DFT results

- zirconium aluminum selenide ZrAlSe (space group P4/nmm, #129): HSE (remark: doubtful: it includes the strain energy of another functional's geometry) formation energy -0.98 eV/atom
- intermetallic NbMn4Pb (space group F-43m, #216): HSE (remark: without LO-TO splitting) highest zone-center phonon 352 cm-1
- monoclinic Cu2SiS3: HSEsol+SOC volume 17.2 Å³/atom
- epsilon-Bi2O3 (space group Pccn, #56): MACE-MPA-0 (machine-learned potential) (remark: doubtful: it relaxed to a cell whose proportions differ from the given one's by over 8%) volume 20.7 Å³/atom [experimental value: volume = 17.62 Å³/atom (293 K, diffraction)]
- silver scandium sulfide AgScS2 (space group P-4m2, #115): r²SCAN density 3.736 g/cm³, mean distance to the nearest neighbour 2.479 Å, lattice constant a 4.116 Å, lattice constant c 5.691 Å, mean distance from the Sc site to its 4 nearest neighbours 2.455 Å
- yttrium nickel telluride Y2Ni2Te (space group P-6m2, #187): LDA (VWN) density of states within about 0.2 eV of the Fermi level 1.190 states/eV per atom
- intermetallic Ti3Sn (space group Pm-3m, #221), under biaxial strain of +0.8% in the (001) plane: HSE lowest optical phonon at the zone centre (negative if imaginary) 115.7 cm⁻¹
- TeAsBr (space group P3m1, #156): rev-vdW-DF2 formation energy -0.37 eV/atom
- YAl3O6 (space group R3), +0.75% uniaxial strain along [0001]: HISS volume 9.5 Å³/atom
- InGe2SbSe5 (space group P3m1, #156): r²SCAN+rVV10 formation energy -0.31 eV/atom
- Ca2Mn2Ge2C (space group C2/m, #12): PET-OMat-S (machine-learned potential) volume 17.3 Å³/atom
- beryllium oxide BeO (space group I4/m, #87): GW (G0W0 from HSE06) theoretical band gap 9.72 eV [experimental value: BeO (P63mc): band gap = 10.6 eV]
- PbZnSeTe (space group P3m1, #156): GGA-PBEsol formation energy -0.32 eV/atom
- KRbLaYTe3S (space group Pm, #6): HSE longitudinal speed of sound in a polycrystal 3.405 km/s, transverse speed of sound in a polycrystal 1.955 km/s, elastic Debye temperature 195.4 K
- K3BAs2 (space group C2/c, #15): GGA-PBEsol mean electronic relative permittivity 4.862, long-wavelength refractive index (mean over directions) 2.205
- intermetallic AuAg4In (space group P3m1, #156): PET-OMAD-S (machine-learned potential) (remark: without LO-TO splitting) highest zone-center phonon 168 cm-1
- CaAgI2Br (space group C2): GGA-PBEsol electron effective mass 0.26 m_e
- Co2AsPO8 (space group P-1): HSE06+D3(BJ) formation energy -1.46 eV/atom
- Bi2O2S (space group P-3m1, #164), under biaxial strain of +2% in the (0001) plane: SOGGA11 lowest optical phonon at the zone centre (negative if imaginary) 64.79 cm⁻¹
- intermetallic HfTa5Sn2 (space group P-4m2, #115): r²SCAN density of states within about 0.4 eV of the Fermi level 1.034 states/eV per atom, highest zone-centre vibration of the computed cell 213.4 cm⁻¹, energy of mixing from Hf3Sn and Ta3Sn in the Pm-3n structure 34.25 meV/atom
- InGa3P2Sb2 (space group P-4m2, #115): HSE theoretical smallest direct gap 0.714 eV
- Rb3RhH6 (space group Fm-3m): GGA-PBEsol shear modulus (Hill average) 15.01 GPa, Young's modulus (Hill average) 37.50 GPa, elastic constant C11 51.45 GPa, elastic constant C12 11.66 GPa, elastic constant C44 12.41 GPa
- AgAuCuSbSe4 (space group I-4, #82): PET-MAD-S 1.6 (machine-learned potential) highest zone-centre vibration of the computed cell 193.3 cm⁻¹, energy of mixing from Ag2CuSbSe4 and Au2CuSbSe4 in the I-42m structure 2.475 meV/atom
- YScInN3 (space group P2/m): GGA-PBEsol shear modulus (Hill average) 108.2 GPa, Young's modulus (Hill average) 271.5 GPa, Poisson's ratio (Hill average) 0.255, longitudinal speed of sound in a polycrystal 7.201 km/s, transverse speed of sound in a polycrystal 4.133 km/s